We ran MACE-MPA-0+D3(BJ) (machine-learned potential) on strontium tin titanium oxide (SrSn3Ti4O12) (Amm2, #38) and found that its bulk modulus B0 is 58 GPa.
When carborundum (P3m1, #156) (uniaxial [1-100] strain of -1%) is calculated with Vashishta (force field), the volume per atom is 10 Å³ per atom. Measurements on unstrained SiC (R3m) find a volume of 10.33 Å³/atom (diffraction).
We ran r2SCAN+D3(BJ)-ATM on Hf5C4N (Immm, #71) and found that its mean density of states in a window of roughly ±0.2 eV centred on EF is 0.132 states/eV per atom.
We ran PET-OMat-S (machine-learned potential) on intermetallic Fe7Mn3PdNi3 (P4mm, #99) and found that its elastic tensor component C44 is 136.1 GPa, its VRH Poisson's ratio is 0.233, its longitudinal wave velocity of the polycrystalline aggregate is 5.689 km/s, its isotropic aggregate VS is 3.355 km/s and its Debye characteristic temperature from elastic data is 492.6 K.
We ran GAM on chalcopyrite ZGP (I-42d, #122) ((110)-plane biaxial strain: -1.5%, cell clamped out of plane) (remark: doubtful) and found that its electron effective mass is 0.43 m₀.
When strontium metaborate (Cccm, #66) (cell parameters taken from CaB2O4) is calculated with r2SCAN-L, the calculated band gap Eg is 5.9 eV.
When Bi3SbSTe5 (R3m, #160) is calculated with vdW-DF, the harmonic average of the effective mass of holes over crystal directions is 0.873 m₀.
We ran vdW-DF2 on In5AlP5Sb (P3m1, #156) (uniaxial [1-100] strain of -1%) and found that its volume per atom is 29 Å³ per atom.